DFT results

Crystal & Symmetry & Case & Method & Remark & Result & observed \\
\hline
Mo1 S1 Se1 & - & two-dimensional crystal & DFT (PBE) & - & average electron effective mass 0.52 m_e & - \\
Na5InGe2 & P21/m & - & MACE-MPA-0 (machine-learned potential) & - & E$_{form}$ -0.1 eV/atom & - \\
wurtzite CdSe & - & - & HSE06@PBE & - & theoretical E$_g$ 1.5 eV & band gap 1.74 eV (α, 298 K) \\
Pb2ZrTiO6 & P4mm & -3% biaxial strain in the (001) plane & DFT (PBEsol) & - & a-axis length 3.869 Å; c-axis length 9.075 Å; crystal density 7.939 g/cm^3; average nearest-neighbour interatomic distance 2.038 Å; minimum first-shell coordination distance d$_{min}$ of Ti 1.751 Å; longest Ti–neighbour distance in the first coordination sphere 1.751 Å & - \\
YTeI & - & sheet, on the lattice of BiTeI & HSE06 hybrid DFT & - & theoretical lowest direct band-gap energy E$_{dir}$ 3.312 eV & - \\
ordered Hf$_{0.5}$Zr$_{0.5}$N & P$\bar{6}$m2 & -2.25% [1$\bar{1}$00] uniaxial strain & DFT (PBEsol) & - & density of states N(E) averaged over approximately E$_F$ ± 0.2 eV 0.264 states/eV per atom; strain energy E$_s$ 8.749 meV atom⁻¹; axial stress under uniaxial loading (tensile positive) -10.75 GPa & - \\
TaW intermetallic & Cmme & (100)-plane biaxial strain: -1% & r2SCAN meta-GGA & - & theoretical E$_g$ 0.0 eV & - \\
B2 AlIr & Pm-3m & - & DFT (PBE) & - & crystal density 13.26 g/cm^3; average nearest-neighbour interatomic distance 2.612 Å; a-axis length 3.017 Å; mean distance between the iridium site and the 8 closest atoms 2.612 Å & density 13.709 g/cm³ (X-ray), a = 2.988 Å (B2, Ir-rich, nominal 49 at.% Al, ingot alloy, XRD) \\
ordered W$_{0.25}$Mo$_{0.75}$Te$_2$ & P$\bar{6}$m2 & +3% [1$\bar{1}$00] uniaxial strain & HSE06@PBE & - & theoretical lowest direct band-gap energy E$_{dir}$ 1.274 eV & - \\
strontium copper oxide Sr$_2$CuO$_3$ & Immm & (001)-plane biaxial strain: +1.5% & DFT (PBEsol) & - & average volume per atom 15 Å³/atom & unstrained Sr2CuO3 (Immm): volume 14.54 Å³/atom (diffraction) \\
ordered SiAs$_{0.5}$P$_{0.5}$ & - & two-dimensional crystal, +4% in-plane biaxial strain & DFT-LDA & doubtful & electron affinity (EA) 4.5 eV & - \\
tetragonal BaO$_2$ & - & - & PBEsol+D3(BJ) & - & directional harmonic mean hole mass ⟨1/m$_h$*⟩⁻¹ 3.070 m_e & - \\
Ni & Fm$\bar{3}$m & - & DFT (PBEsol) & - & elastic stiffness coefficient c$_{12}$ 184.3 GPa; elastic stiffness coefficient c$_{44}$ 148.7 GPa; highest spin moment of any atom 0.604 μ_B; Poisson's ratio (Voigt–Reuss–Hill average) 0.296; longitudinal wave speed c$_L$ in a polycrystal 6.294 km/s; polycrystalline shear wave velocity 3.385 km/s & C12 147 GPa (fcc, single crystal), C44 131.7 GPa (0 K), ordered moment 0.6 μB (fcc, for Ni, 0 K, neutron diffraction), Poisson's ratio 0.31 (fcc), longitudinal speed of sound 6040 m/s, or 6.04 km/s (298 K), transverse speed of sound 2.96 km/s (from measured elastic properties) \\
hafnium tungsten nitride HfWN$_2$ & P$\bar{6}$m2 & -0.8% [0001] uniaxial strain & DFT (PBE) & - & a-axis length 2.972 Å; c-axis length 5.707 Å; crystal density 14.85 g/cm^3; average nearest-neighbour interatomic distance 2.193 Å; minimum first-shell coordination distance d$_{min}$ of N 2.153 Å; longest N–neighbour distance in the first coordination sphere 2.599 Å & - \\
Co3ZnC & Pm-3m & - & r2SCAN meta-GGA & - & density of states N(E) averaged over approximately E$_F$ ± 0.2 eV 0.640 states/eV per atom; spin polarization P close to the Fermi level -51.48 %; highest spin moment of any atom 1.579 μ_B & - \\
ordered Zr$_{0.5}$Ti$_{0.5}$N & P4/mmm & - & DFT (PBE) & - & elastic stiffness coefficient c$_{13}$ 117.6 GPa; elastic stiffness coefficient c$_{33}$ 552.2 GPa; elastic stiffness coefficient c$_{44}$ 136.9 GPa; Poisson's ratio (Voigt–Reuss–Hill average) 0.237; longitudinal wave speed c$_L$ in a polycrystal 8.704 km/s; polycrystalline shear wave velocity 5.113 km/s & - \\
FeGa2Te4 & P-42m & - & DFT (PBEsol) & not the ground state & average volume per atom 29 Å³/atom & - \\
Ag2NiSn & P4/nmm & -4.5% biaxial strain in the (001) plane & PET-OMAD-S (machine-learned potential) & - & strain energy E$_s$ 14.81 meV atom⁻¹; ⟨σ$_∥$⟩ (tension positive) -4.019 GPa & - \\
B2 RbCl & - & +3.6% [110] uniaxial strain & RPBE & - & strain energy E$_s$ 1.246 meV atom⁻¹; axial stress under uniaxial loading (tensile positive) 0.312 GPa & - \\
rubidium cobalt tin fluoride RbCoSnF$_7$ & Cmcm & - & PBE+U & - & E$_{form}$ -2.7 eV/atom & - \\
cubic PbTiO3 & Pm-3m & started as Pmmm & DFT-LDA & - & VRH shear modulus G 105.8 GPa; Hill Young's modulus E$_H$ 271.3 GPa; structural energy difference relative to the P4mm form 17.44 meV atom⁻¹; Poisson's ratio (Voigt–Reuss–Hill average) 0.282; longitudinal wave speed c$_L$ in a polycrystal 6.366 km/s & PbTiO3 (P4mm): Young's modulus 81 GPa (298 K); PbTiO3 (perovskite, P4mm): Poisson's ratio 0.2 (ceramic, approximate) \\
strontium ruthenium niobium oxide Sr$_2$RuNbO$_6$ & P4/mmm & - & SCAN & - & density of states N(E) averaged over approximately E$_F$ ± 0.2 eV 0.470 states/eV per atom; highest spin moment of any atom 0.001 μ_B & - \\
As6 B2 Ga3 In1 & P3m1 & - & DFT (PBEsol) & - & average volume per atom 20 Å³/atom & - \\
alpha-ThSi2-type LaSi$_2$ & - & - & r2SCAN meta-GGA & - & a-axis length 4.371 Å; c-axis length 13.69 Å; crystal density 4.954 g/cm^3; average nearest-neighbour interatomic distance 2.603 Å; minimum first-shell coordination distance d$_{min}$ of Si 2.333 Å; longest Si–neighbour distance in the first coordination sphere 2.442 Å & a = 4.31, c = 13.8 Å (β, α-ThSi2 type), density 5.14 g/cm³ (X-ray) \\
Ga6P5As & P3m1 & +2.25% shear strain between [0001] and [1-100] & WC & - & strain energy E$_s$ 1.291 meV atom⁻¹; σ$_{shear}$ 0.875 GPa & - \\
titanium platinum silicide Ti$_3$PtSi$_4$ & Pm & +1.5% [010] uniaxial strain & PET-OMat-S (machine-learned potential) & - & average volume per atom 15 Å³/atom & - \\
ordered PdGe$_{0.5}$Si$_{0.5}$ & Pmc2$_1$ & - & PET-OMat-S (machine-learned potential) & without LO-TO splitting & top zone-centre optical mode 327 1/cm & - \\
SrAl2ZrO6 & P4/mmm & - & rigid-ion Morse (force field) & without LO-TO splitting & top zone-centre optical mode 885 1/cm & - \\
VNbO4 & P-4m2 & - & DFT (PBEsol) & doubtful & density of states N(E) averaged over approximately E$_F$ ± 0.2 eV 0.314 states/eV per atom; spin polarization P close to the Fermi level 85.42 % & - \\
LaAl2B & P6222 & -1% uniaxial strain along [11-20] & DFT (PBE) & - & c-axis length 8.283 Å; crystal density 4.520 g/cm^3; average nearest-neighbour interatomic distance 2.426 Å; minimum first-shell coordination distance d$_{min}$ of B 2.193 Å; longest B–neighbour distance in the first coordination sphere 2.205 Å; mean lateral strain ε$_{lat}$ 0.333 % & - \\
YFeO3 & P63/mmc & spins ferromagnetic & DFT-LDA & - & total magnetic moment per atom 0.9 μB per atom & - \\
Al1 Ga2 P2 Sb1 & P3m1 & - & DFT (PBEsol) & - & VRH shear modulus G 38.17 GPa; Hill Young's modulus E$_H$ 96.92 GPa; elastic stiffness coefficient c$_{11}$ 125.0 GPa; elastic stiffness coefficient c$_{12}$ 47.62 GPa; elastic stiffness coefficient c$_{13}$ 35.21 GPa; elastic stiffness coefficient c$_{33}$ 144.8 GPa & - \\